formula  space group  system  method  remark  result  measured
Ga2AlSb3  Imm2  -  PBEsol  -  lowest zone-centre optic mode frequency (negative when imaginary) 53.31 cm^-1  -
orthorhombic RbNaLi2O2  Pmn21, No. 31  +2.4% uniaxial deformation along [001]  PBE+D4  -  directionally averaged hole effective mass (harmonic mean) 1.904 m₀  -
monoclinic MnFeTa2O8  Cm, No. 8  -  PBE+U  -  cell length a 8.959 Å; cell length b 6.674 Å; cell parameter along the c axis 6.158 Å; angle β between the conventional lattice vectors a and c 131.4 degrees  -
orthorhombic SrBiO2I  Cmcm, No. 63  biaxially strained by -1% in the (010) plane  PBEsol  -  cell length a 5.800 Å; cell length b 13.54 Å; cell parameter along the c axis 5.685 Å; ρ_calc 6.777 g cm⁻³; mean nearest-neighbor separation 2.521 Å; shortest center-to-vertex distance in the I coordination polyhedron 3.497 Å  SrBiO2I (Cmcm): a = 5.872, b = 13.534, c = 5.736 Å (diffraction, on the paper's own axes)
orthorhombic CdSnSeTe  Pmm2, No. 25  -  PBE+D3(BJ)  -  electronic density of states near the Fermi level (within about 0.2 eV) 0.133 states/eV per atom; shear modulus (VRH average) 19.90 GPa; VRH Young's modulus 50.54 GPa  -
Pb3SnTi2O9  P4mm  -  PBE  without LO-TO splitting  maximum zone-center phonon frequency (no LO-TO splitting) 854 cm^-1  -
IrO2  P42/mnm  +2% uniaxial strain along [001]  PBE  doubtful  ΔE vs. the undeformed cell 6.549 meV/atom  -
tetragonal LiAgIn2S4  I-4, No. 82  in the unit cell of LiAgIn2Se4  PBEsol  -  bulk modulus B0 24 GPa  -
CuInW2O8  C2/c  +1% biaxial strain in the (001) plane  PBEsol  -  cell length a 9.640 Å; cell length b 11.75 Å; cell parameter along the c axis 4.940 Å; ρ_calc 8.002 g cm⁻³; mean nearest-neighbor separation 1.899 Å; maximum first-shell bond length around copper 2.400 Å  CuInW2O8 (C2/c): a = 9.658, b = 11.65, c = 4.986 Å (X-ray diffraction, on the paper's own axes)
rhombohedral ordered Ga0.5Al0.5Sb  R3m, No. 160  biaxially strained by -1.2% in the (0001) plane  PBEsol  -  lowest zone-centre optic mode frequency (negative when imaginary) 43.81 cm^-1  -
orthorhombic VHf2NbO8  Cmm2, No. 35  -  MACE-MPA-0 (machine-learned potential)  -  shear modulus (VRH average) 83.99 GPa; VRH Young's modulus 219.6 GPa; ν (Hill average) 0.308; polycrystalline longitudinal elastic wave velocity vl 6.536 km s⁻¹; isotropic aggregate VS 3.445 km s⁻¹; θD from the mean sound velocity 496.8 K  -
monoclinic ScVAs3I3  Pm, No. 6  biaxially strained by -1.2% in the (001) plane  LDA  -  magnetic moment 0.3 μB/atom  -